Computed values

In the lab, unstrained EuAl2Si2 (P-3m1) shows a saturation moment per atom of 1.4 μB (single crystal, in a saturating field, 2 K, SQUID magnetisation). Within PBE, EuAl₂Si₂ (europium aluminum silicide) [P3̄m1, No. 164] (uniaxial strain ε = +1.5% along [0001]) is found to have a magnetic moment per atom of 1.38 Bohr magnetons per atom.
ilmenite-type MnSnO3 [R-3] (+1.5% uniaxial strain along [1-100], other dimensions held) was studied in LDA, where its magnetic moment per atom equals 0.00 Bohr magnetons per atom.
Na₂CuF₄ (sodium copper fluoride) [P2₁/c, No. 14] (biaxially strained by +1.5% in the (100) plane) was studied in PBE+D3, where its magnetic moment per atom equals 0.14 Bohr magnetons per atom.
Within PBE, HfCoNiSi₂ (hafnium cobalt nickel silicide) [I4̄m2, No. 119] (+3% uniaxial deformation along [001], cell otherwise fixed) is found to have a magnetic moment per atom of 0.14 Bohr magnetons per atom.